Computed values

According to hybrid DFT (HSE06), a neutral manganese vacancy defect (site 2 of 2) in Mn$_2$FeTaO$_6$ (space group #146) (40-atom supercell, elemental reference states) (remark: doubtful: it includes the strain energy of another functional's geometry) has a formation enthalpy of 3.66 eV.

According to TASK, SnSe$_5$ (space group #12) has an average electron effective mass of 0.35 mₑ.

According to BEEF-vdW, the (110) surface of AgCu5 (space group P4/mmm) (5.6 Å film) has an electron work function of 4.76 eV.

According to hybrid DFT (HSE06), a (10-10)-oriented YNb$_2$B$_6$ surface (space group #191) (14.1 Å thick film) has an electron work function of 5.17 eV.

At the optB88-vdW level, a (101)-oriented Ca$_5$PdAg$_4$ surface (space group #123) (3.5 Å thick film) shows an electron work function of 3.17 eV.

According to rMS-RPBEl, an iron atom occupying a magnesium lattice site in geikielite (MgTiO$_3$) (space group #148) (substituted fraction x = 1/8) has a total spin magnetic moment of the cell of 4 μB and a max. atomic spin moment m$_s$ of 3.601 μB.

At the rev-vdW-DF2 level, a neutral At vacancy (site 2 of 2) in BiAt (space group C2/m) (24-atom cell) shows a calculated max. energy gap near E$_F$ of 0.218 eV and a calculated occupied-unoccupied gap of 0.000 eV.

According to DFT (PBEsol), a neutral O interstitial in RbAgBr3 (space group I4/m) (30-atom cell, from the pure elements) has a formation enthalpy of 0.71 eV.

Experimentally, CdHgC4N4S4 (I-4) has a band gap of 3.27 eV. According to hybrid DFT (HSE06), CdHgC$_4$N$_4$S$_4$ (space group #82) has a calculated max. energy gap near E$_F$ of 3.602 eV and a calculated occupied-unoccupied gap of 3.602 eV.

According to HSE12s, a (110)-oriented Pd$_3$CuIn$_2$ surface (space group #123) (6.9 Å thick film) has an electron work function of 4.60 eV.

According to DFT (r2SCAN), a neutral titanium vacancy defect (site 2 of 3) in Ti$_3$MoNi$_4$Si$_4$ (space group #6) (simulation box of 24 atoms) has an average DOS within approximately ±0.4 eV of the Fermi level of 0.532 states/eV per atom.

At the DFT-LDA level, B$_3$InSb$_3$As (space group #25) shows an average DOS within approximately ±0.4 eV of the Fermi level of 0.183 states/eV per atom.

According to DFT (PBEsol), BaFeNiP2O8 (space group R3) has a formation energy from the elements of -2.11 eV per atom.

According to optB88-vdW, Na substituting for Sr in Sr2Al3Sn (space group R-3m) (1 in 8) has an average DOS within approximately ±0.4 eV of the Fermi level of 0.427 states/eV per atom.

According to MACE-MPA-0 (machine-learned potential), Ga2TiO5 (space group Cmcm) has a mean atomic volume of 11.5 Å³/atom.

At the DFT (r2SCAN) level, Ti substituting for Mo (site 1 of 2) in γ'-MoC (space group P63/mmc) (1 in 16) shows an average DOS within approximately ±0.4 eV of the Fermi level of 0.485 states/eV per atom.

At the DFT (r2SCAN) level, a sodium atom occupying a lithium lattice site in CsLiHgTe$_2$ (space group #119) (substituted fraction x = 1/5) shows a cell parameter a of 4.693 angstrom, a c of 15.80 angstrom, an average distance from the dopant site to its 4 nearest neighbors of 3.012 angstrom and a per-atom volume change ΔV/V$_0$ of 1.297 %.

According to DFT (r2SCAN), the (110) surface of In6P2As3Sb (space group P2/m) (10.3 Å film) has a surface formation energy of 0.54 J m-2.

According to r2SCANh, a neutral In-on-Al antisite in In2Al2PAs3 (space group P-4m2) (32-atom cell) has a calculated max. energy gap near E$_F$ of 1.809 eV and a calculated occupied-unoccupied gap of 1.809 eV.

At the DFT-LDA level, Ba3RuN3 (space group P63/m) (remark: doubtful: it includes the strain energy of another functional's geometry) shows a formation energy from the elements of -0.95 eV per atom.

According to r2SCAN+D3(BJ), a neutral sulfur-on-tin antisite defect (site 2 of 2) in TiSnS$_4$ (space group #156) (36-atom supercell, elemental reference states) has a formation enthalpy of 2.99 eV.

At the DFT (PBEsol) level, CdGePAs (space group #24) shows a mean atomic volume of 23.5 Å³/atom.

According to DFT (PBEsol), a tantalum atom occupying a titanium lattice site in L12 TiIr$_3$ (space group #221) (substituted fraction x = 1/8) has an average DOS within approximately ±0.4 eV of the Fermi level of 0.681 states/eV per atom.

According to DFT (r2SCAN), In$_2$Al$_3$GaP$_6$ (space group #8) has a calculated E$_g$ of 0.78 eV.

According to optB88-vdW, an isolated sheet of Bi$_2$Sb$_2$S$_3$Te$_3$ has an E$_{vac}$ − E$_{VBM}$ of 5.47 eV.

At the hybrid DFT (HSE06) level, Np4S3O (space group Pm-3m) shows an average DOS within approximately ±0.4 eV of the Fermi level of 0.557 states/eV per atom, a DOS spin polarization near E$_F$ of 48.81 % and a max. atomic spin moment m$_s$ of 3.596 μB.

At the DFT (r2SCAN) level, Y$_4$Os$_2$Ni$_2$SiGe$_7$ (space group #8) shows a mean interatomic distance between germanium and its 3 nearest neighbouring atoms of 2.436 angstrom and a mean interatomic distance between silicon and its 3 nearest neighbouring atoms of 2.369 angstrom.

According to DFT (PBEsol), a tin atom occupying a vanadium lattice site in Cs$_2$AgVS$_4$ (space group #70) (doped with 16.7% tin) has a cell parameter a of 5.821 angstrom, a b of 13.86 angstrom, a c of 24.03 angstrom, an average distance from the dopant site to its 4 nearest neighbors of 2.399 angstrom and a per-atom volume change ΔV/V$_0$ of 1.340 %.

According to DFT-LDA, a (100)-oriented orthorhombic AgAlO$_2$ surface (5.3 Å thick film) has an electron affinity χ of 4.18 eV.

According to DFT (PBEsol), a neutral molybdenum-on-nickel antisite defect in MoNiAu$_2$ (space group #99) (simulation box of 32 atoms) (remark: doubtful: the cells may differ in a second way, such as a distortion that only some of them made, so their differences needn't come from the stated change) has an average DOS within approximately ±0.4 eV of the Fermi level of 0.670 states/eV per atom.

At the optPBE-vdW level, Pd$_5$Ag$_7$ (space group #12) shows an average DOS within approximately ±0.4 eV of the Fermi level of 0.458 states/eV per atom.

According to PET-MAD-S 1.6 (machine-learned potential), Al substituting for Ge in stannite Cu2CdGeSe4 (space group I-42m) (1 in 4) has a substitution energy E$_{sub}$ of -1.78 eV.